[TASK] Ca2AlNbO6 [C2/m]: computed bandgap energy = 4.31 eV
[DFT (PBEsol)] Ni2CuSn [Fm-3m], ε = +1.5% along [001], all other strain components zero: computed bandgap energy = 0.00 eV
[DFT (PBEsol)] NbFe2Co8 [C2/m], shear strain of +5.4% between the [010] and [100] directions: computed bandgap energy = 0.00 eV
[vdW-DF2] Ti2VNi3 [R-3m], +2% uniaxial strain along [1-100], other dimensions held: computed bandgap energy = 0.00 eV
[DFT (PBEsol)] IrPt [Pm-3m]: computed bandgap energy = 0.00 eV
[DFT-LDA] Ag3Al5 [Cm], ε_biax = -2% in the (001) plane: computed bandgap energy = 0.00 eV
[r2SCAN+D3(BJ)] ZrTiTe6 [P-1]: computed bandgap energy = 0.00 eV
[DFT-LDA] PtNi2CuAl4 [P4mm]: computed bandgap energy = 0.00 eV
[DFT-LDA] Ba4CuAuBi2 [P4/mmm]: computed bandgap energy = 0.20 eV
[optB88-vdW] CaPdAgSn2 [F222], F222 order: computed bandgap energy = 0.00 eV
[r2SCAN+D3(BJ)] C8H24Cl2AgN4O8 [P-1] (remark: doubtful: the cells may be in different spin or electronic states, so their differences needn't come from the stated change): computed bandgap energy = 0.00 eV
[r2SCAN+D3(BJ)-ATM] monoclinic Cu2SiS3 [Cc], +1.8% shear strain between [100] and [010]: computed bandgap energy = 1.68 eV; vs experiment: unstrained Cu2SiS3 (Cc): band gap 2.56 eV (powder)